r2SCAN+SOC run on LaPdCd (P31m) finished: D(E) averaged from about 0.4 eV below to about 0.4 eV above EF = 0.683 states/eV per atom
GGA-PBEsol run on WFe5Al4(101) surface (P4/mmm), 8.5 Å film finished: mean NN distance = 2.426 Å, z_max − z_min of the slab's atomic positions = 7.772 Å, shortest interatomic contact = 2.386 Å
HSE06 run on Cd2In2O5 (R3m) finished: a-axis length = 3.536 Å, c-axis lattice parameter = 36.49 Å, crystal density = 6.739 g/cm3, mean NN distance = 2.155 Å, shortest interatomic contact = 2.041 Å
r²SCAN run on LaPd4ZnAl2 (R-3m), In_Zn defect, 1 in 4 finished: D(E) averaged from about 0.4 eV below to about 0.4 eV above EF = 0.435 states/eV per atom
LDA run on TiTaNi2Al2Si2 (Pmm2) finished: enthalpy of formation = -0.39 eV atom⁻¹
SevenNet-0+D3(BJ) (machine-learned potential) run on Mg2PbF6 (P-31m) finished: softest optical mode frequency at q = 0 (negative if unstable) = 84.07 cm⁻¹
r²SCAN run on Cr3Si-type Nb3Si, Ru_Nb defect, 1 in 24 finished: D(E) averaged from about 0.4 eV below to about 0.4 eV above EF = 0.908 states/eV per atom
GW (G₀W₀@r2SCAN) run on orthorhombic AgCNS (Pnnm) finished: calculated maximum gap around the Fermi energy = 3.819 eV, calculated occupied-unoccupied gap = 3.819 eV; vs measured: AgCNS (C2/c): band gap = 3.4 eV (powder, nanostructure, diffuse reflectance)
SevenNet-l3i5 (machine-learned potential) run on Sc3GaO (Cmcm) (remark: without LO-TO splitting) finished: maximum zone-center phonon frequency (no LO-TO splitting) = 323 cm⁻¹
GGA-PBEsol run on TiMo2NbC4(010) surface (C2/m), 7.7 Å film finished: specific surface energy = 3.27 J/m²
GGA-PBEsol run on CuAgAu2Ga4O8 (C2/m) finished: B0 = 166 GPa
vdW-DF3-opt2 run on MgHf4S8 (C2/m) finished: D(E) averaged from about 0.4 eV below to about 0.4 eV above EF = 0.351 states/eV per atom
r²SCAN run on Nb3Te4 (P63/m), Au_Nb defect, 1 in 12 finished: a-axis length = 10.89 Å, c-axis lattice parameter = 3.747 Å, mean dopant–neighbour distance over the 8 closest atoms = 3.017 Å, lattice volume change on a per-atom basis = 2.141 %
GGA-PBEsol run on YCd3 (Immm) finished: D(E) averaged from about 0.4 eV below to about 0.4 eV above EF = 0.331 states/eV per atom
r²SCAN run on Pd2AuBi4 (R-3m), neutral V_Pd defect, 28-atom cell, from the pure elements finished: formation energy E_f = 1.02 eV
HSE06 run on LaRh3Ga2 (P6/mmm) finished: D(E) averaged from about 0.4 eV below to about 0.4 eV above EF = 0.384 states/eV per atom
HSE06+D3(BJ) run on HfPt4S2Se8 (Cm), 2D form, 1 layer finished: calculated band gap = 1.41 eV
MACE-MPA-0 (machine-learned potential) run on KNbO3 (Pm), Zr_K defect, 1 in 6 finished: substitution energy E_sub = -0.25 eV
HSE06 run on Pt3Pd2Zn4 (P-3m1), (11-20) surface, 4.3 Å film finished: work function φ = 4.83 eV
r²SCAN run on MnCo5(110) surface (P4/mmm), 3.4 Å film finished: D(E) averaged from about 0.2 eV below to about 0.2 eV above EF = 0.647 states/eV per atom, spin polarization near the Fermi level = -66.59 %, maximum local spin moment = 4.023 μ_B
HSE06@PBE run on theta-Al2O3 (C2/m), (100) surface, 17.2 Å film finished: calculated band gap = 6.23 eV; vs measured: bulk Al2O3 (θ, C2/m): band gap = 7.4 eV
r2SCAN+rVV10 run on WB2 (R-3m), neutral B interstitial, 36-atom cell finished: D(E) averaged from about 0.4 eV below to about 0.4 eV above EF = 0.242 states/eV per atom
r2SCAN+SOC run on Hf2Te3(100) surface (P21/m), 13.9 Å film (remark: doubtful: it includes the strain energy of another functional's geometry) finished: specific surface energy = 0.56 J/m²
mTASK run on RbIn4I5, thin (100)-oriented layer, about 11 Å thick ({310} on the underlying cubic axes) (remark: doubtful: the run may have ended in a false, metastable or unconverged electronic or spin state) finished: IP = 4.63 eV